tetragonal BiTi2Sc2Sb (I4mm, tetragonal) was studied in DFT (r2SCAN), where its a-axis lattice constant equals 4.074 Å, its c-axis length equals 15.56 Å, its ρ equals 6.641 g/cm3 and its mean nearest-neighbour distance equals 2.912 Å.

Within DFT (r2SCAN), orthorhombic Zn4Sc3Si4 (Immm, orthorhombic) (-1.2% strain applied along the [010] axis) is found to have an a-axis lattice constant of 3.993 Å, a cell length b of 6.469 Å, a c-axis length of 13.79 Å, a ρ of 4.745 g/cm3, a mean nearest-neighbour distance of 2.528 Å and a d_min(Zn–first shell) of 2.382 Å.

CSi5 (C222) (+1.5% biaxial strain in the (010) plane) was studied in DFT (r2SCAN), where its a-axis lattice constant equals 5.136 Å, its cell length b equals 14.98 Å, its c-axis length equals 5.193 Å, its ρ equals 2.534 g/cm3, its mean nearest-neighbour distance equals 2.115 Å and its d_min(Si–first shell) equals 2.009 Å.

monoclinic OsSc2LiO6 (P2_1/c, monoclinic) (ε_biax = +1.5% in the (001) plane) was studied in DFT (r2SCAN), where its a-axis lattice constant equals 5.125 Å, its cell length b equals 5.416 Å, its c-axis length equals 9.007 Å, its ρ equals 5.985 g/cm3, its mean nearest-neighbour distance equals 1.997 Å and its d_min(Li–first shell) equals 1.995 Å.

Within HSE06+D3, TaNbI6Br2 (C2) (-0.75% uniaxial strain along [010]) is found to have an a-axis lattice constant of 13.44 Å, a cell length b of 7.466 Å, a c-axis length of 9.454 Å, a ρ of 5.526 g/cm3, a mean nearest-neighbour distance of 2.670 Å and a d_min(I–first shell) of 2.680 Å.

cubic NbTiF6 (Fm-3m, cubic) was studied in DFT (r2SCAN), where its a-axis lattice constant equals 8.045 Å and its ρ equals 3.250 g/cm3.

Within DFT (r2SCAN), Ti3Si4C7 (R3m) is found to have an a-axis lattice constant of 3.165 Å, a c-axis length of 55.66 Å, a ρ of 3.507 g/cm3 and a mean nearest-neighbour distance of 1.927 Å.

tetragonal Au5Co4 (I4/mmm, tetragonal) (FM ordering) was studied in DFT (PBEsol), where its a-axis lattice constant equals 8.649 Å, its c-axis length equals 3.458 Å, its ρ equals 15.67 g/cm3 and its mean nearest-neighbour distance equals 2.537 Å.

Within DFT (r2SCAN), SnSi5Ge6 (C222) is found to have an a-axis lattice constant of 5.636 Å, a cell length b of 16.90 Å, a c-axis length of 5.637 Å, a ρ of 4.298 g/cm3 and a mean nearest-neighbour distance of 2.422 Å.

Within DFT (PBEsol), hexagonal SrKSb (P6_3/mmc, hexagonal) is found to have an a-axis lattice constant of 5.779 Å, a c-axis length of 7.083 Å, a ρ of 4.028 g/cm3 and a mean nearest-neighbour distance of 3.405 Å.

Within DFT (PBEsol), Fe7Ni (Cmmm) (+3.6% biaxial strain in the (001) plane) is found to have an a-axis lattice constant of 2.906 Å, a cell length b of 4.070 Å, a c-axis length of 15.28 Å, a ρ of 8.264 g/cm3, a mean nearest-neighbour distance of 2.397 Å and a d_min(Ni–first shell) of 2.397 Å.

Within DFT (r2SCAN), CuGeO3 (P21/c) is found to have an a-axis lattice constant of 4.873 Å, a cell length b of 6.733 Å, a c-axis length of 6.302 Å, a ρ of 5.931 g/cm3, a mean nearest-neighbour distance of 1.838 Å and a lattice parameter β (conventional cell) of 94.11 degrees. Measurements on CuGeO3 (Pmma) find a density of 5.1 g/cm³ (300 K).

Within r2SCAN+D3(BJ), Hf2NbSnS8 (P2/m) (+2% uniaxial strain along [001]) is found to have an a-axis lattice constant of 5.835 Å, a cell length b of 3.549 Å, a c-axis length of 12.78 Å, a ρ of 5.178 g/cm3, a mean nearest-neighbour distance of 2.509 Å and a d_min(Nb–first shell) of 2.486 Å.

monoclinic Zn3Au2Sc2 (C2/m, monoclinic) was studied in DFT (r2SCAN), where its a-axis lattice constant equals 9.481 Å, its cell length b equals 4.344 Å, its c-axis length equals 6.376 Å, its ρ equals 9.166 g/cm3, its mean nearest-neighbour distance equals 2.629 Å and its lattice parameter β (conventional cell) equals 110.2 degrees.

orthorhombic Sn2NiCu3Au2 (Amm2, orthorhombic) was studied in DFT (r2SCAN), where its a-axis lattice constant equals 4.262 Å, its cell length b equals 5.746 Å, its c-axis length equals 10.24 Å, its ρ equals 11.66 g/cm3 and its mean nearest-neighbour distance equals 2.625 Å.

rhombohedral CuPrO3 (R-3c, rhombohedral) was studied in DFT (PBEsol), where its a-axis lattice constant equals 5.485 Å, its c-axis length equals 12.73 Å, its ρ equals 7.585 g/cm3, its mean nearest-neighbour distance equals 2.025 Å, its d_min(Pr–first shell) equals 2.228 Å and its longest Pr–X distance (X = first-shell neighbor) equals 2.228 Å.

monoclinic C20H14N2S6 (P2_1/c, monoclinic) (pressurized to 4.5 GPa) was studied in r2SCAN+D3(BJ), where its a-axis lattice constant equals 11.72 Å, its cell length b equals 4.239 Å, its c-axis length equals 17.18 Å, its ρ equals 1.928 g/cm3, its mean nearest-neighbour distance equals 1.233 Å and its d_min(H–first shell) equals 1.078 Å. In experiments on C20H14N2S6 (P21/c), a = 11.984, b = 4.793, c = 18.29 Å (single crystal, 271 K, single-crystal X-ray diffraction, on the paper's own axes).

Within r2SCAN+D3(BJ), trigonal NbZrHf2S8 (P3m1, trigonal) (+1.6% strain applied along the [1-100] axis) is found to have an a-axis lattice constant of 3.614 Å, a c-axis length of 23.34 Å, a ρ of 5.066 g/cm3, a mean nearest-neighbour distance of 2.527 Å, a d_min(Zr–first shell) of 2.543 Å and a longest Zr–X distance (X = first-shell neighbor) of 2.556 Å.

hexagonal InPd3AuNi (P-6m2, hexagonal) was studied in DFT (r2SCAN), where its a-axis lattice constant equals 4.493 Å, its c-axis length equals 5.381 Å, its ρ equals 12.18 g/cm3 and its mean nearest-neighbour distance equals 2.620 Å.

orthorhombic Ga4Ca2Sr (Immm, orthorhombic) was studied in DFT (PBEsol), where its a-axis lattice constant equals 4.228 Å, its cell length b equals 4.544 Å, its c-axis length equals 18.54 Å, its ρ equals 4.164 g/cm3 and its mean nearest-neighbour distance equals 2.814 Å.

Within DFT (r2SCAN), La2Sc2HfZrPt4 (C222) is found to have an a-axis lattice constant of 6.476 Å, a cell length b of 10.98 Å, a c-axis length of 6.478 Å, a ρ of 10.23 g/cm3 and a mean nearest-neighbour distance of 2.837 Å.

tetragonal SnAlCo2 (P4/mmm, tetragonal) (P4/mmm configuration, 67% heteroatomic pairs) was studied in DFT (PBEsol), where its a-axis lattice constant equals 4.171 Å, its c-axis length equals 3.015 Å, its ρ equals 8.345 g/cm3 and its mean nearest-neighbour distance equals 2.573 Å.

Within DFT (r2SCAN), tetragonal InNi2Pd (P4/mmm, tetragonal) (ε_biax = +1% in the (001) plane) is found to have an a-axis lattice constant of 3.883 Å, a c-axis length of 3.707 Å, a ρ of 10.06 g/cm3, a mean nearest-neighbour distance of 2.684 Å, a d_min(In–first shell) of 2.684 Å and a longest In–X distance (X = first-shell neighbor) of 2.745 Å.

Within DFT (r2SCAN), IrNiCu2 (C2/m) is found to have an a-axis lattice constant of 8.604 Å, a cell length b of 2.566 Å, a c-axis length of 4.434 Å, a ρ of 13.06 g/cm3, a mean nearest-neighbour distance of 2.535 Å and a lattice parameter β (conventional cell) of 101.0 degrees.

Rb4HfS4 (I-42m) (at 4 GPa) was studied in hybrid DFT (HSE06), where its a-axis lattice constant equals 7.489 Å, its c-axis length equals 10.71 Å, its ρ equals 3.586 g/cm3, its mean nearest-neighbour distance equals 2.679 Å, its d_min(Rb–first shell) equals 3.054 Å and its longest Rb–X distance (X = first-shell neighbor) equals 3.056 Å.

Within r2SCAN+D3(BJ), C12H16Cl2AuN4O2 (P-1) (at 4 GPa) is found to have an a-axis lattice constant of 3.442 Å, a cell length b of 7.575 Å, a c-axis length of 12.12 Å, a ρ of 2.750 g/cm3, a mean nearest-neighbour distance of 1.238 Å and a d_min(Cl–first shell) of 2.500 Å.

B1 PuSb was studied in DFT (PBEsol), where its a-axis lattice constant equals 6.134 Å, its ρ equals 10.53 g/cm3 and its mean nearest-neighbour distance equals 3.067 Å. In experiments on it, a = 6.24 Å (300 K) and the density is 9.86 g/cm³ (fcc).

monoclinic SOCl2 (P2_1/c, monoclinic) (pressurized to 1 GPa) was studied in rev-vdW-DF2, where its a-axis lattice constant equals 8.528 Å, its cell length b equals 5.643 Å, its c-axis length equals 7.267 Å, its ρ equals 2.293 g/cm3 and its mean nearest-neighbour distance equals 1.791 Å.

Within DFT (r2SCAN), monoclinic ZnCu2GeSTe3 (Cm, monoclinic) is found to have an a-axis lattice constant of 8.229 Å, a cell length b of 8.304 Å, a c-axis length of 7.085 Å, a ρ of 5.691 g/cm3 and a mean nearest-neighbour distance of 2.404 Å.

trigonal ZnS (P3m1, trigonal) (ε_biax = -2.4% in the (11-20) plane) was studied in DFT (r2SCAN), where its a-axis lattice constant equals 3.761 Å, its c-axis length equals 30.37 Å, its ρ equals 4.257 g/cm3, its mean nearest-neighbour distance equals 2.303 Å, its d_min(S–first shell) equals 2.299 Å and its longest S–X distance (X = first-shell neighbor) equals 2.323 Å. When unstrained ZnS (phase not stated) is measured, the density is 4.102 g/cm³.

LaAg5Se4 (C2/m) (-1.6% biaxial strain in the (100) plane) was studied in DFT (r2SCAN), where its a-axis lattice constant equals 8.809 Å, its cell length b equals 14.16 Å, its c-axis length equals 4.330 Å, its ρ equals 6.823 g/cm3, its mean nearest-neighbour distance equals 2.693 Å and its d_min(La–first shell) equals 3.024 Å.

InZr2N MAX phase (+0.5% strain applied along the [0001] axis) was studied in DFT (r2SCAN), where its a-axis lattice constant equals 3.288 Å, its c-axis length equals 14.97 Å, its ρ equals 7.376 g/cm3, its mean nearest-neighbour distance equals 2.489 Å, its d_min(Zr–first shell) equals 2.275 Å and its longest Zr–X distance (X = first-shell neighbor) equals 2.275 Å. In the lab, unstrained InZr2N (MAX phase, P63/mmc) shows a = 3.27, c = 14.83 Å. In the lab, unstrained InZr2N (hexagonal, P63/mmc) shows a density of 7.53 g/cm³ (X-ray density).